DFT results

formula, symmetry, system, experimental value, functional, remark, result
AgInCl4, C2/m, -, -, PBE+D3(BJ), -, static dielectric constant ε0 7.2
Hf3ZrO8, I-42m, -, -, PBE, -, computed band-gap energy 4.51 eV
Mn3CuAu2Sn2, Amm2, -, -, rSCAN, -, magnetic moment 1.45 Bohr magnetons per atom
beta-Ge3N4, P63/m, started as P63/m, Ge3N4 (amorphous): static permittivity = 8 (CVD film), PBEsol, -, static dielectric constant ε0 10.2
CsAlO2 (cesium aluminate), Fd-3m, -, -, HSE06@PBE, -, computed band-gap energy 6.22 eV
Ni2FeNbO6, R3, -, -, PBE+U, -, volume 10.8 Å³ per atom
NbTaV2O8, Pm, +0.5% equibiaxial strain in (001), -, revPBE, -, average DOS within approximately ±0.4 eV of the Fermi level 0.379 states/eV per atom; degree of spin polarisation around EF 78.29 %; maximum spin magnetic moment on a single atom 1.796 Bohr magnetons
ZrSi4C3Ge2, P3m1, -, -, rVV10, -, calculated density 4.217 g/cc; nearest-neighbor distance averaged over all atoms 2.117 Å; a 3.093 Å; unit-cell parameter c 18.30 Å; mean first-shell distance at the Zr site 2.217 Å
SrAl2TiO6, P4/mmm, -, -, PBEsol, -, computed band-gap energy 0.38 eV
TaNb4N5, P-6m2, -, -, r2SCAN, -, a 2.950 Å; unit-cell parameter c 14.40 Å; calculated density 9.526 g/cc; nearest-neighbor distance averaged over all atoms 2.228 Å; d_min(Ta–first shell) 2.225 Å; maximum distance from Ta to its first-shell neighbors 2.225 Å
Mg2CdZn3Se6, P3m1, -, -, PBE, -, computed min. direct gap 1.159 eV
WMo3S6Se2, Pmm2, +1.2% shear strain between [100] and [001], -, PBE+rVV10L, -, computed band-gap energy 0.85 eV
WMo4S10, Cm, "+3% equibiaxial strain in (100), other strain components zero", -, GFN1-xTB (tight binding), doubtful, effective mass of electrons 0.76 mₑ
InBe4Au3, R3, -, -, PBE, -, formation energy 0.02 eV per atom
TlGaTe2 (thallium gallium telluride), -, "nanosheet, uniaxial strain of -0.75% in the sheet plane, transverse to the shortest primitive vector", -, PBEsol, -, nearest-neighbor distance averaged over all atoms 2.690 Å; thickness between the outermost atoms 5.341 Å; d_min(Te–first shell) 2.700 Å; maximum distance from Te to its first-shell neighbors 2.849 Å; in-plane transverse strain 0.190 %
NbWO5, Amm2, -, -, PBEsol, -, a 3.825 Å; unit-cell parameter b 3.808 Å; unit-cell parameter c 12.94 Å; calculated density 6.287 g/cc; nearest-neighbor distance averaged over all atoms 1.914 Å; d_min(Nb–first shell) 1.902 Å
MgCoGeO4, Imma, +0.5% equibiaxial strain in (010), -, HSE06, -, computed band-gap energy 3.27 eV
half-Heusler GdPtSb, -, -, -, PBE0, -, computed band-gap energy 1.41 eV
Ta2O5 (tantalum(V) oxide), C2/m, starting from the C2 structure, "Ta2O5 (Amm2): band gap = 4.0 eV (powder, diffuse reflectance)", HSE06@PBE, -, computed min. direct gap 5.137 eV
Cu2V3TaO8, R-3m, -, -, PBE+U, -, maximum spin magnetic moment on a single atom 1.900 Bohr magnetons
Ag2SiTeO6, R3, -, -, MACE-MPA-0 (machine-learned potential), -, volume 12.8 Å³ per atom
InScNP, P3m1, "+2.25% equibiaxial strain in (0001), other strain components zero", -, HSE06, -, computed band-gap energy 1.75 eV
Zn5SSe3Te, Imm2, +1.5% equibiaxial strain in (001), -, PBEsol, -, maximum distance from Se to its first-shell neighbors 2.461 Å; strain perpendicular to the (001) plane -1.836 %
Hf3ZrTa2N6, C2, "uniaxial ε_[001] = +2.4%, ε⊥ = 0", -, PBE, -, nearest-neighbor distance averaged over all atoms 2.242 Å; d_min(Hf–first shell) 2.245 Å; maximum distance from Hf to its first-shell neighbors 2.319 Å